{"compound": "VPt₂Se₆", "space_group": "P3̄m1, no. 164", "method": "rev-vdW-DF2", "mass per unit volume [g cm⁻³]": 8.108, "nearest-neighbor distance averaged over all atoms [Å]": 2.531, "a [Å]": 3.694, "unit cell dimension c [Å]": 15.85, "average distance from the V site to its 6 nearest neighbors [Å]": 2.555}
{"compound": "rock-salt CdS", "space_group": "Fm3̄m, no. 225", "system": "orthorhombic Pmmn starting cell", "method": "PBE+D3(BJ)", "mass per unit volume [g cm⁻³]": 5.995, "nearest-neighbor distance averaged over all atoms [Å]": 2.715, "a [Å]": 5.429, "shortest interatomic distance involving Cd [Å]": 2.715, "experiment": "a = 5.464 Å (powder); CdS (P63mc): density 4.9 g/cm³"}
{"compound": "Cd₂Ta₂O₇", "space_group": "Fd3̄m, no. 227", "system": "uniaxial strain ε = +2% along [110]", "method": "PBEsol", "mass per unit volume [g cm⁻³]": 8.192, "nearest-neighbor distance averaged over all atoms [Å]": 2.046, "shortest bond length from Cd to its first coordination sphere [Å]": 2.243, "maximum first-shell Cd–neighbour separation r_max [Å]": 2.272, "mean lateral strain ε_lat [%]": -0.536}
{"compound": "Ba₃Pb₂", "space_group": "P4₃2₁2, no. 96", "method": "PBEsol", "mass per unit volume [g cm⁻³]": 6.915, "nearest-neighbor distance averaged over all atoms [Å]": 3.373, "a [Å]": 6.646, "unit cell dimension c [Å]": 17.97, "mean radius of the first coordination shell around the lead site [Å]": 3.102}